With DFT (r2SCAN), we obtain for Cd₃ZnSe₄ (No. 160) (remark: without LO-TO splitting) a highest-frequency Γ mode without LO–TO splitting of 222 1/cm.
With hybrid DFT (HSE06), we obtain for SrRuP (No. 129) (biaxial ε∥ = -1.6%, (001) plane) (remark: without LO-TO splitting) a highest-frequency Γ mode without LO–TO splitting of 389 1/cm.
Calculations on TiMo₆Ga (No. 38) with DFT-PBEsol (remark: without LO-TO splitting) yield a highest-frequency Γ mode without LO–TO splitting of 292 1/cm.
Calculations on InGa₅P₃Sb₃ (No. 156) (at a pressure of 3 GPa) with DFT (r2SCAN) (remark: without LO-TO splitting) yield a highest-frequency Γ mode without LO–TO splitting of 374 1/cm.
Calculations on In₅N₃P₂ (No. 166) with DFT (r2SCAN) (remark: without LO-TO splitting) yield a highest-frequency Γ mode without LO–TO splitting of 451 1/cm.
With hybrid DFT (HSE06), we obtain for Sr2LaFeO6 (Fm-3m) (remark: not the ground state; without LO-TO splitting) a highest-frequency Γ mode without LO–TO splitting of 753 1/cm.
With DFT (r2SCAN), we obtain for Cs₃RbS₂ (No. 115) (at a pressure of 0.5 GPa) (remark: without LO-TO splitting) a highest-frequency Γ mode without LO–TO splitting of 182 1/cm.
In experiments on unstrained CaWO4 (I41/a), the highest zone-centre phonon is 910 cm⁻¹ (spontaneous Raman). Calculations on calcium wolframate (No. 88) (uniaxial strain ε = -2% along [001]) with DFT-PBEsol (remark: without LO-TO splitting) yield a highest-frequency Γ mode without LO–TO splitting of 906 1/cm.
Calculations on MgSnP₂O₈ (No. 12) (-1.5% (100) biaxial strain, out-of-plane dimension fixed) with DFT (r2SCAN) (remark: without LO-TO splitting) yield a highest-frequency Γ mode without LO–TO splitting of 1261 1/cm.
With SevenNet-l3i5+D3(BJ) (machine-learned potential), we obtain for HfAs2O6F2 (P-3m1) (on the lattice of HfP2O6F2) (remark: without LO-TO splitting) a highest-frequency Γ mode without LO–TO splitting of 1064 1/cm.
Calculations on Zr₃AgZn₂ (No. 123) (biaxial ε∥ = -1.6%, (001) plane) with DFT-PBEsol (remark: without LO-TO splitting) yield a highest-frequency Γ mode without LO–TO splitting of 190 1/cm.
With DFT (r2SCAN), we obtain for aluminum orthotantalate (No. 216) (using the GaTaO₄ cell parameters) (remark: without LO-TO splitting) a highest-frequency Γ mode without LO–TO splitting of 988 1/cm.
In the lab, AgInSe2 (I-42d) shows a highest zone-centre phonon of 219 cm⁻¹ (single crystal, polarised far-infrared reflectivity at room temperature). With DFT-PBEsol, we obtain for chalcopyrite AgInSe2 (I-42d) (remark: without LO-TO splitting) a highest-frequency Γ mode without LO–TO splitting of 203 1/cm.
With DFT-PBEsol, we obtain for Sn₄SSeTe₂ (No. 160) (biaxial ε∥ = +1.2%, (11-20) plane) (remark: without LO-TO splitting) a highest-frequency Γ mode without LO–TO splitting of 186 1/cm.
Calculations on RbRhTe₂ (No. 164) with PET-MAD-S 1.6 (machine-learned potential) (remark: without LO-TO splitting) yield a highest-frequency Γ mode without LO–TO splitting of 195 1/cm.
With DFT-PBEsol, we obtain for Ca₃PtO₄ (No. 139) (remark: without LO-TO splitting) a highest-frequency Γ mode without LO–TO splitting of 735 1/cm.